* In2Zn3Te2 (R-3m): SevenNet-0 (machine-learned potential) (remark: doubtful: it relaxed to a cell whose proportions differ from the given one's by over 8%; without LO-TO splitting) highest Γ-point phonon frequency 225 cm⁻¹
* Ruddlesden-Popper barium orthostannate (I4/mmm): r2SCAN+D3(BJ) atomic volume 16.3 Å³/atom [lab value: volume = 16.17 Å³/atom (diffraction)]
* YAgOS (R-3m): GGA-PBEsol (remark: doubtful) total (electronic + ionic) dielectric constant 14.8
* GaNiFe2 (F-43m): r2SCAN-L net magnetic moment μ 1.25 μB/atom [lab value: saturation moment per atom = 1.222 μB (inverse Heusler, Hg2CuTi type, SQUID magnetometry)]
* InMn (P6/mmm), uniaxially strained by +2% along [11-20], zero transverse strain: DFT-LDA net magnetic moment μ 1.57 μB/atom
* GaTiSb (P4/nmm): r2SCAN+SOC atomic volume 19.2 Å³/atom
* VTaAl6 (P4/mmm): vdW-DF-cx (remark: doubtful: it includes the strain energy of another functional's geometry) E_f -0.30 eV/atom
* Bi2ZnCaBa (Cmc2_1): HISS calculated band-gap energy 0.59 eV
* Si2Te (Cmcm), at a pressure of 4 GPa: r2SCAN+rVV10 (remark: without LO-TO splitting) highest Γ-point phonon frequency 523 cm⁻¹
* CoBaSiO6 (P312): HSE06 hybrid DFT (remark: not the ground state) θD from elastic constants 426.6 K
* AgYSi (P6_3mc): DFT-LDA atomic volume 19.2 Å³/atom
* LuNi2B2C (I4/mmm): r2SCAN meta-GGA a 3.437 angstrom, unit cell dimension c 10.57 angstrom, calculated density 8.672 g/cc, average distance from each atom to its closest neighbor 1.839 angstrom, shortest bond length from Lu to its first coordination sphere 2.430 angstrom, maximum first-shell bond length around lutetium 2.430 angstrom [lab value: a = 3.462 Å (298 K)]
* In2PAs (R3m), biaxially strained by +3% in the (0001) plane: PET-OMat-S (machine-learned potential) energy relative to the unstrained structure 16.84 meV per atom, average in-plane normal stress (+ tensile, − compressive) 3.071 GPa
* In3GaP2Sb2 (Cm), at 1 GPa: r2SCAN meta-GGA softest optical mode frequency at q = 0 (negative if unstable) 34.70 cm⁻¹
* Pb2Li2Se3 (C2/m): HSE06 hybrid DFT calculated band-gap energy 1.18 eV
* RhFrF6 (R-3): BEEF-vdW net magnetic moment μ 0.25 μB/atom
* Zn4ScSr (Pmmm): r2SCAN meta-GGA (remark: without LO-TO splitting) highest Γ-point phonon frequency 216 cm⁻¹
* HgPd7 (Fm-3m): optB88-vdW atomic volume 16.1 Å³/atom
* fluorite-type silica (Fm-3m): GGA-PBEsol calculated lowest direct bandgap 1.893 eV [lab value: SiO2 (P42/mnm): optical gap = 8.75 eV (single crystal, 290 K, optical absorption threshold)]
* SnF3 (Fm-3m): r2SCAN meta-GGA (remark: without LO-TO splitting) highest Γ-point phonon frequency 566 cm⁻¹
* Al3Sr2Ge (R-3m), same cell size and shape as Sr2Al3Sn: PBEsol+D3(BJ)+SOC density of states within about 0.2 eV of the Fermi energy 0.464 states/eV per atom
* Mg2In (P-62m): GGA-PBEsol calculated band-gap energy 0.00 eV [lab value: band gap = 0 eV (a metal, no gap)]
* Ta4N2PAs (P-6m2): r2SCAN meta-GGA E_f -0.73 eV/atom
* AgCu2Al (P-6m2): PET-OMAD-S (machine-learned potential) elastic tensor component C44 51.31 GPa, Poisson's ratio (Hill) 0.318, polycrystalline longitudinal sound velocity 4.892 km/s, transverse wave speed cT in a polycrystalline solid 2.529 km/s, θD from elastic constants 352.3 K
* Cd5S2Se3 (I-4m2): HISS calculated band-gap energy 2.08 eV
* Cs2Li3I5 (C2/m): RS-DDH+SOC calculated band-gap energy 5.62 eV
* Sc3CoRuNi (I4/mmm): r2SCAN meta-GGA calculated density 6.268 g/cc, average distance from each atom to its closest neighbor 2.712 angstrom, a 4.472 angstrom, unit cell dimension c 18.73 angstrom, mean interatomic distance between ruthenium and its 14 nearest neighbouring atoms 2.909 angstrom, mean interatomic distance between cobalt and its 14 nearest neighbouring atoms 2.908 angstrom
* Ge5C3 (Cm), biaxially strained by +2% in the (001) plane: GFN1-xTB (tight binding) density of states within about 0.2 eV of the Fermi energy 0.141 states/eV per atom, energy relative to the unstrained structure 3.768 meV per atom, average in-plane normal stress (+ tensile, − compressive) 2.289 GPa
* ZrHgAg2STe3 (Cm): r2SCAN meta-GGA directional harmonic mean hole mass ⟨1/mh*⟩⁻¹ 0.511 m₀
* GaCuSeTe (I2_12_12_1), biaxially strained by +2.4% in the (100) plane, cell otherwise fixed: PET-OMat-S+D3(BJ) (machine-learned potential) (remark: without LO-TO splitting) highest Γ-point phonon frequency 208 cm⁻¹
* Al3InGd (I4mm): GGA-PBEsol (remark: not the ground state) elastic tensor component C44 -4.30 GPa, largest on-site spin moment 6.966 Bohr magnetons
* AuPdCa2P2 (Amm2): HSE06 hybrid DFT (remark: doubtful) density of states within about 0.4 eV of the Fermi energy 0.174 states/eV per atom